Task: estimate the PET-OMat-S (machine-learned potential) result for a two-dimensional crystal of Te2V (uniaxially strained in-plane by +1.5%, normal to a shortest lattice vector).
Answer: energy relative to the unstrained cell 1.094 meV/atom and uniaxial stress, positive in tension 0.618 N/m

Q: What does DFT-PBE give for ZrNbSi2 (Pmmm) (at 2.5 GPa)?
A: The volume is 16.7 Å³ per atom.

Q: What does DFT-PBE give for BFe4Ru8 (Fd-3m)?
A: The largest spin moment on one atom is 0.080 μB.

Task: estimate the r2SCANh result for HFeO2 (P-1) (at 2 GPa).
Answer: calculated band gap 2.50 eV

Q: What does DFT-PBE give for RuCo3Si8 (R-3m) (at 5 GPa)?
A: The change in volume is -2.635 %.

Q: What does r2SCAN+rVV10 give for NaO2V (C2/m)?
A: The magnetic moment is 0.00 μB per atom.

As measured, Te2W (Pmn21) has a density of 9.43 g/cm³.
Task: estimate the r2SCAN+rVV10 result for 2H-Te2W.
Answer: lattice constant a 3.545 Å, lattice constant c 14.24 Å, density 9.406 g/cm³ and mean distance to the nearest neighbour 2.726 Å

Q: What does HSE06@PBE give for HfS4Zr (P-4m2)?
A: The calculated band gap is 1.78 eV.

As measured, TeZn (F-43m) has a = 6.09 Å (zincblende, 300 K) and a density of 5.72 g/cm³.
Task: estimate the DFT-PBE result for TeZn (F-43m).
Answer: lattice constant a 6.180 Å, density 5.430 g/cm³, mean distance to the nearest neighbour 2.676 Å and shortest distance from Zn to another atom 2.676 Å

Experiment gives unstrained Ga0.5In0.5Sb (alloy, F-43m) a band gap of 0.34 eV.
Task: estimate the LDA (VWN) result for CuPt-ordered GaInSb2 (-0.75% (0001) biaxial strain).
Answer: calculated band gap 0.00 eV

Task: estimate the r2SCAN+D3(BJ)-ATM result for C2Mo3N4Nb3 (P-3m1).
Answer: volume 10.6 Å³ per atom

In the lab, unstrained GaO4P (P3121) shows a band gap of 7.1 eV.
Q: What does HSE06@PBE give for quartz-type GaO4P (-2% (0001) biaxial strain)?
A: The calculated smallest direct gap is 6.495 eV.

Task: estimate the MS2 result for BaCl2O2Sn (P4mm) (remark: doubtful: the gap is so narrow that the bands may be crossed or inverted).
Answer: calculated band gap 0.12 eV

Task: estimate the DFT-PBEsol result for a two-dimensional crystal of S6TiZr2 (uniaxially strained in-plane by -2.4%, normal to a shortest lattice vector).
Answer: ionization energy 5.99 eV

Q: What does GFN1-xTB (tight binding) give for BN (P-6m2) (+1.5% (0001) biaxial strain)?
A: The lowest optical phonon at the zone centre (negative if imaginary) is 11.90 cm⁻¹.

Task: estimate the DFT-PBE result for O6Pb2SnTi (I4mm).
Answer: lowest optical phonon at the zone centre (negative if imaginary) 31.05 cm⁻¹

Task: estimate the PET-OMat-S (machine-learned potential) result for Li2S2V (P-4m2).
Answer: formation energy -0.96 eV per atom

Task: estimate the DFT-PBEsol result for BiSb (R3m) (+1.5% (11-20) biaxial strain).
Answer: calculated band gap 0.00 eV

As measured, OZn (P63mc) has a static permittivity of 9.26.
Task: estimate the DFT-PBEsol result for zinc blende OZn (remark: doubtful).
Answer: static dielectric constant 11.5

Task: estimate the DFT-PBE result for Co6Ge5SiTi (P6mm) (+0.75% uniaxial strain parallel to [0001]).
Answer: magnetic moment 0.04 μB per atom

Q: What does SevenNet-l3i5 (machine-learned potential) give for TaW2 (Fmmm)?
A: The volume is 16.8 Å³ per atom.

Q: What does PET-OMat-S (machine-learned potential) give for NaSmS2 (P4/mmm)?
A: The lowest optical phonon at the zone centre (negative if imaginary) is 68.11 cm⁻¹.

Task: estimate the DFT (r2SCAN) result for HfN (Fm-3m) (constrained to the NbN lattice).
Answer: mean distance to the nearest neighbour 2.205 Å and mean distance from the Hf site to its 6 nearest neighbours 2.205 Å

Task: estimate the PET-MAD-S 1.6 (machine-learned potential) result for CuHfN2Na (P-4m2).
Answer: lowest optical phonon at the zone centre (negative if imaginary) 76.72 cm⁻¹